DFT results

SnTe in R-3m, on the lattice of GeTe by DFT-PBEsol → mean distance to the nearest neighbour 2.972 Å, mean distance from the Sn site to its 6 nearest neighbours 2.972 Å
Mg₅ZnO₆ in #65, -0.5% biaxial strain in the (001) plane by DFT-PBEsol → computed smallest direct gap 3.855 eV
macedonite (PbTiO₃), +0.8% uniaxial strain along [110] by DFT-HSE06 → computed smallest direct gap 3.423 eV
La₃Ni₂B₂N₃ in #139, -2.4% biaxial strain in the (001) plane by DFT-PBEsol → computed band gap 0.00 eV; vs observed: unstrained La3Ni2B2N3 (I4/mmm): band gap 0 eV (a metal, no gap)
ReSTe, ultrathin sheet, on the lattice of WSTe by DFT-PBEsol → density of states within about 0.2 eV of the Fermi level 0.997 states/eV per atom
Ga₃Al₃As₅Sb in #156 by DFT-r2SCAN → elastic Debye temperature 354.8 K
LaIrSi₃ in #107, -3% biaxial strain in the (001) plane by DFT (LDA) → volume 16.9 Å³/atom; vs observed: unstrained LaIrSi3 (I4mm): volume 17.99 Å³/atom (diffraction)
AlB2-type TaB₂ in #191 by DFT-PBE → resistivity times mean free path, ρλ (in the basal plane) 5.938 10⁻¹⁶ Ω m², resistivity times mean free path, ρλ (along c) 5.600 10⁻¹⁶ Ω m²
ZrS₂ in #225 by PET-OMAD-S (machine-learned potential) → volume 19.6 Å³/atom
fluorite-type MgF₂ in #225 by DFT-r2SCAN → computed smallest direct gap 8.029 eV; vs observed: MgF2 (P42/mnm): band gap 12.2 eV
Hf₃NbS₈ in #115 by DFT-PBE (remark: doubtful) → density of states within about 0.4 eV of the Fermi level 0.311 states/eV per atom
Nb₆Fe₇ mu phase, -1% biaxial strain in the (0001) plane by DFT-PBE → strain normal to the (0001) plane 0.800 %